Simulation summary

DFT (PBEsol) run on cubic NiAl2 (Fm-3m) finished: D(E) averaged from about 0.2 eV below to about 0.2 eV above E_F = 0.431 states/eV per atom, average v_F = 8.927 10⁵ m/s, polarization-averaged intraband plasma energy = 8.002 eV, orientation-averaged ρλ product = 7.212 10⁻¹⁶ Ω m²
DFT-LDA run on Ti6Al2As (P-62m) finished: D(E) averaged from about 0.2 eV below to about 0.2 eV above E_F = 0.871 states/eV per atom
DFT (PBEsol) run on Mg2Pb3S5 (R-3m), -1% uniaxial strain along [1-100] finished: average volume per atom = 22.3 Å3/atom
DFT-LDA run on orthorhombic Ru3WO8 (Immm) (remark: doubtful: the cell and its end members may not have kept one structure) finished: ΔE_mix vs. P42/mnm RuO2 and P42/mnm WO2 = -39.01 meV atom⁻¹
HISS run on rhombohedral RbKPtH2 (R3m) finished: calculated bandgap energy = 3.25 eV
r2SCAN meta-GGA run on trigonal Al3NPAs (P3m1), under uniaxial strain of -1% in the [1-100] direction finished: strain energy per atom = 0.558 meV atom⁻¹, uniaxial stress (+ tensile, − compressive) = -1.125 GPa
PBEsol+D3(BJ) run on stannite Cu2HgSnS4 finished: ΔE_f = -0.40 eV per atom
r2SCAN meta-GGA run on CsTaOBr4 (C2) finished: mass density = 4.962 g cm⁻³, average nearest-neighbor distance = 2.486 angstrom, lattice constant a = 13.66 angstrom, lattice constant b = 3.967 angstrom, lattice parameter c = 8.503 angstrom, cell angle beta (conventional cell) = 109.4 deg
PET-MAD-S 1.6 (machine-learned potential) run on tetragonal TaPd3Si2 (P4/mmm) finished: average volume per atom = 14.5 Å3/atom
BEEF-vdW run on cubic W3Zn (Pm-3n) finished: ΔE_f = 0.23 eV per atom
r2SCAN meta-GGA run on hexagonal CdTi4SnC2 (P-6m2) finished: average volume per atom = 14.9 Å3/atom
HSE06 hybrid DFT run on orthorhombic tantala (Ta2O5) (Pmmn) finished: calculated lowest direct band-gap energy E_dir = 4.521 eV; vs expt.: Ta2O5 (Amm2): band gap 4.0 eV (powder, diffuse reflectance)